First-principles data

Compound  Space group  System  experiment  Functional  Result
tetragonal BiOI  P4/nmm  sheet, 2 layers  bulk BiOI (P4/nmm): band gap = 1.8 eV  HSEsol  theoretical band gap 2.21 eV
alpha-quartz GeO2  -  (0001) surface plane, thickness t = 9.4 Å  -  GGA-PBE  ionization energy 8.08 eV
Si3N4  -  film with its surfaces parallel to the (0001) planes, ca. 7 Å thick, outermost nitrogen exchanged for antimony  -  r²SCAN  electron affinity 3.63 eV
Na4SeSO8  F222  fluorine substituting for oxygen (4-fold site), substitution level 1/16  -  r²SCAN  lattice constant a 6.115 Å; lattice constant b 10.02 Å; lattice constant c 12.28 Å; mean distance from the doped site to its nearest neighbour 2.186 Å; change in volume per atom 2.040 %
WMo3Si8  Immm  (010) surface plane, thickness t = 7.9 Å  -  GGA-PBE  surface energy 2.29 J/m2
Ga3AlAs4  P3m1  -  -  GGA-PBE  volume 23.9 Å³/atom
Ga4TeSe2S  P3m1  neutral missing sulfur atom (site 1 of 2), periodic cell with 48 atoms  -  optB88-vdW  theoretical gap between filled and empty levels 0.000 eV
Zn2MgO3  Cm  -  Zn2MgO3 (alloy, P63mc): band gap = 3.99 eV (film, optical transmission)  HSE06@PBE  theoretical widest gap near the Fermi level 3.393 eV; theoretical gap between filled and empty levels 3.393 eV